DFT results

CoWP (Pnma) / r2SCAN+rVV10 (remark: doubtful: the average over energy may be far from the value at the Fermi level itself, and can even change the other way) / DOS within ~0.4 eV of E_F: 0.582 states/eV per atom
Mg2CdZn3O6 (P3m1), (11-20) plane strained biaxially by +1% / PBE / V/N: 10.7 Å3/atom
SiC (Pmm2) / PBEsol / largest Si–ligand distance in the first coordination shell: 2.463 Å
WTiSi2 (Pmc21), +2% uniaxial strain along [001], other dimensions held / MACE-MPA-0 (machine-learned potential) (remark: doubtful: it relaxed to a cell whose proportions differ from the given one's by over 8%) / energy difference ΔE with respect to the unstrained lattice: 4.386 meV/atom / σ (uniaxial, tension positive): 4.848 GPa
Sb2Sr2CdFe2O8 (I4/mmm) / PBE+D3(BJ) / calculated band gap: 0.00 eV
Pd3P2S8 (P-3m1), (0001) plane strained biaxially by -1.5% / PBE0@PBE / calculated direct band gap: 3.436 eV
ordered PbSe0.5Te0.5 (P3m1) / PBE0 / calculated band gap: 1.81 eV [observed: PbSe0.5Te0.5 (alloy, Fm-3m): band gap 0.3 eV (300 K, optical gap)]
SnSi11 (C222), (001) plane strained biaxially by -0.75% / PBEsol (remark: doubtful) / energy difference ΔE with respect to the unstrained lattice: 1.480 meV/atom
ZrMoN2 (R-3m) / PBEsol (remark: without LO-TO splitting) / top zone-centre optical mode: 552 cm-1
YScAlN3 (P3m1) / PBE / V/N: 11.6 Å3/atom
La2MnCoSi2 (P-4m2), (001) plane strained biaxially by +2% / PW91 / DOS within ~0.2 eV of E_F: 0.898 states/eV per atom / spin polarisation near the Fermi level: -28.71 % / largest on-site spin moment: 1.048 μB
ordered Ga0.5Al0.5P (P3m1), at a pressure of 2 GPa / PBE (remark: without LO-TO splitting) / top zone-centre optical mode: 438 cm-1